Q: What does r2SCAN meta-GGA give for Hf2Zr2CN3 (No. 156) (-1.5% isotropic strain within the (0001) plane)?
A: The a-axis length is 3.135 Å, the cell length c is 11.04 Å, the ρ_calc is 10.48 g cm⁻³, the mean NN distance is 2.254 Å, the minimum first-shell distance around Zr is 2.260 Å and the maximum first-shell bond length around zirconium is 2.330 Å.

Task: estimate the HSE06 hybrid DFT result for CaCu (P63/mmc).
Answer: V/N 28 Å³ per atom

Task: estimate the DFT-LDA result for KRb5Cu2Br4 (No. 12) (remark: doubtful).
Answer: harmonic average of the effective mass of holes over crystal directions 1.955 mₑ

Task: estimate the r2SCAN meta-GGA result for Ta2B (No. 140).
Answer: formation energy per atom -0.6 eV per atom

Task: estimate the DFT (PBEsol) result for wadsleyite (Mg2SiO4) (No. 74) (at 20 gigapascals).
Answer: median energy of optical excitations 12.94 eV

Q: What does r2SCAN meta-GGA give for Cs2Ag2HfSe4 (C222)?
A: The formation energy per atom is -1.2 eV per atom.

Q: What does SevenNet-0 (machine-learned potential) give for In6Rh2Pt (No. 164)?
A: The lowest ω_opt(Γ) (< 0 if imaginary) is 25.97 cm⁻¹.

Q: What does TPSSh give for Zn8SeTe7 (No. 25) (sheared by +2.4% between the [100] and [001] axes)?
A: The strong-absorption onset (α = 10 μm⁻¹) is 3.051 eV, the reflectivity R(λ = 589 nm) is 25.54 %, the index of refraction at 589 nm is 3.042 and the index of refraction at 193 nm is 1.820.

Task: estimate the MACE-MPA-0 (machine-learned potential) result for Ti3Co2Cu3 (No. 189) (remark: without LO-TO splitting).
Answer: top zone-centre optical mode 242 cm⁻¹

Task: estimate the DFT (PBEsol) result for V3Pt4 (No. 139).
Answer: density of states N(E) averaged over approximately EF ± 0.2 eV 1.032 states/eV per atom

Q: What does WC give for Bi3SbSe3 (P21/m) (remark: doubtful: it includes the strain energy of another functional's geometry)?
A: The formation energy per atom is -0.2 eV per atom.

Task: estimate the DFT (PBEsol) result for FeSn5 (I4/mcm).
Answer: elastic stiffness constant C13 57.75 GPa, elastic stiffness constant C33 86.13 GPa, elastic stiffness constant C44 13.88 GPa, maximum local spin moment 2.118 μ_B, νH 0.382 and polycrystalline longitudinal sound velocity 3.322 km/s

Q: What does PBEsol+DMFT give for LaNb2Si2C (No. 123)?
A: The largest lasting magnetic moment of any d shell in the paramagnetic regime is 0.127 μ_B, the largest instantaneous d-shell magnetic moment is 1.696 μ_B and the effective mass enhancement is 1.095.

Task: estimate the DFT (PBEsol) result for TiMoIrSi3 (No. 38).
Answer: formation energy per atom -0.4 eV per atom

Task: estimate the BEEF-vdW result for PtAsS (No. 198).
Answer: computed band-gap energy 0.0 eV

Task: estimate the HSE06 hybrid DFT result for Mg2AlVO6 (No. 146).
Answer: conduction-band effective mass 2.19 mₑ

Task: estimate the r2SCAN meta-GGA result for Zr2MnIr2CuAl2 (No. 115) (ordered P-4m2 structure with 100% unlike-atom pairs).
Answer: V/N 15 Å³ per atom

Q: What does DD-RSH-CAM give for BiCrBr6 (No. 5)?
A: The magnetic moment is 0.4 Bohr magnetons per atom.

Task: estimate the r2SCAN meta-GGA result for Ag2AuSbTe4 (No. 121).
Answer: ρ_calc 6.626 g cm⁻³, mean NN distance 2.751 Å, a-axis length 6.401 Å, cell length c 12.78 Å and Au-site bond length averaged over the 4 nearest neighbours 2.732 Å

Task: estimate the DFT (PBEsol) result for CoPd3 (P63/mmc).
Answer: V/N 14 Å³ per atom

Q: What does PBE0 give for Bi2Se2Te (R3m)?
A: The computed direct gap Eg,dir is 1.332 eV.
In experiments on Bi2Se2Te (alloy, R-3m), the band gap is 0.25 eV (ARPES at 10-80 K).

Q: What does rVV10 give for C8H16N2O8S2 (P-1) (at 6 GPa) (remark: doubtful: the cell isn't fully relaxed)?
A: The harmonic average of the effective mass of holes over crystal directions is 5.125 mₑ.

Q: What does DFT-LDA give for hexagonal WC (+1.5% isotropic strain within the (11-20) plane)?
A: The density of states N(E) averaged over approximately EF ± 0.2 eV is 0.145 states/eV per atom, the energy relative to the unstrained structure is 12.88 meV atom⁻¹ and the average in-plane stress (tensile positive) is 13.58 GPa.

Task: estimate the HSE06 hybrid DFT result for RbNbP2O8 (No. 12).
Answer: ρ_calc 3.120 g cm⁻³, mean NN distance 1.681 Å, a-axis length 8.768 Å, unit-cell edge length b 5.220 Å, cell length c 8.572 Å and conventional unit-cell parameter β 92.28 °